* MnVC2 in Amm2: DFT-PBEsol formation energy 0.18 eV/atom
* CuSrSb in P6₃/mmc: DFT-PBEsol electronic density of states near the Fermi level (within about 0.2 eV) 0.084 states/eV per atom
* GeTiCSn in P3m1: MACE-MPA-0 (machine-learned potential) (remark: doubtful: it relaxed to a cell whose proportions differ from the given one's by over 8%) formation energy 0.39 eV/atom
* GaCN2 in P63/mmc: DFT-PBEsol density 4.237 g cm⁻³, nearest-neighbor distance averaged over all atoms 1.484 angstrom, lattice parameter along the a axis 3.218 angstrom, lattice constant c 9.592 angstrom, average of the 6 shortest interatomic distances from the Ga site 2.184 angstrom
* zincblende TiC: DFT (LDA) formation energy -0.12 eV/atom [observed: TiC (Fm-3m): formation enthalpy = -44.1 kcal/mol, or -0.956 eV/atom (298 K, composition TiC0.996, corrected with newer TiO2 formation heat, combustion calorimetry)]
* InAl₃YN₅ in Imm2: SCAN direction-averaged hole mass m_h (harmonic mean) 0.486 m₀
* ordered In₀.₅Ga₀.₅As₀.₅Sb₀.₅ in R3m, -4.5% biaxial strain in (0001), no Poisson relaxation: PBE+D3(BJ) electronic density of states near the Fermi level (within about 0.2 eV) 0.137 states/eV per atom, E_strain 46.01 meV/atom, average in-plane stress (tensile positive) -6.139 GPa
* MgPb₂Se₂Te in P3̄m1, ε_[0001] = +0.8%, uniaxial: DFT-PBEsol mean ε_trans -0.281 %
* AsTaO4 in Pnna: DFT-PBE volume 13.8 Å3/atom
* BaSeO₄ in F4̄3m: PBE0@PBE calculated bandgap energy 6.11 eV
* Sc2V3Sn in P63/mmc: DFT-PBE magnetization M 0.00 μB per atom
* Pt: GFN1-xTB (tight binding) elastic constant C11 198.5 GPa, elastic constant C12 189.8 GPa, elastic constant C44 -20.72 GPa [observed: C11 = 347 GPa (cubic, single crystal, 298 K), C12 = 250.7 GPa (fcc, 298 K), C44 = 76.5 GPa (single crystal, 300 K)]
* HfZr₂O₆ in P3̄m1, at 2.5 gigapascals: AM05 effective mass of electrons 0.85 m₀
* PtVHfSe₆ in P3m1, ε_biax = -2% in the (112̄0) plane: PBE+D3(BJ) lattice parameter along the a axis 3.601 angstrom, lattice constant c 16.39 angstrom, density 7.977 g cm⁻³, nearest-neighbor distance averaged over all atoms 2.544 angstrom, minimum distance from V to its nearest neighbors 2.506 angstrom, distance from vanadium to the furthest atom in its first coordination sphere 2.549 angstrom
* NbNaO₃ in R3m, shear strain of +6.75% between the [11̄00] and [112̄0] directions: GW (G0W0 from PBE) (remark: doubtful: the cells may differ in a second way, such as a distortion that only some of them made, so their differences needn't come from the stated change) calculated bandgap energy 3.48 eV [observed: unstrained NbNaO3 (Pbcm): band gap = 3.28 eV (approximate)]
* ScLaSi₂O₇ in C2, ε_biax = +0.8% in the (010) plane: DFT (r2SCAN) distance from oxygen to the furthest atom in its first coordination sphere 1.678 angstrom, lattice strain perpendicular to the (010) planes -0.857 %
* NbLiO₂ in P6₃/mmc, +1% biaxial strain in (0001), no Poisson relaxation: DFT-PBEsol average ε_∞ 8.753
* rocksalt KI, at 4.5 gigapascals: r2SCAN+D3(BJ) direction-averaged hole mass m_h (harmonic mean) 0.791 m₀
* InN: DFT (r2SCAN) volume 15.6 Å3/atom [observed: volume = 15.39 Å³/atom (diffraction)]
* Ni₃PtSi₄ in R3: DFT-PBE formation energy -0.37 eV/atom
* GeBiSbSe₄ in I4̄m2: PET-OMAD-S (machine-learned potential) volume 26.1 Å3/atom
* ordered PbZr₀.₅Ti₀.₅O₃ in Pmm2: hybrid DFT (HSE06) calculated direct gap E_g,dir 3.595 eV
* Cu₄Na₂S₃ in C2/m, ε_biax = -2.4% in the (010) plane: hybrid DFT (HSE06) calculated bandgap energy 1.02 eV
* ordered CsSnBr₁.₅I₁.₅ in Pmmm, ε_biax = +0.75% in the (001) plane: DFT (LDA) (remark: doubtful) E_strain 0.864 meV/atom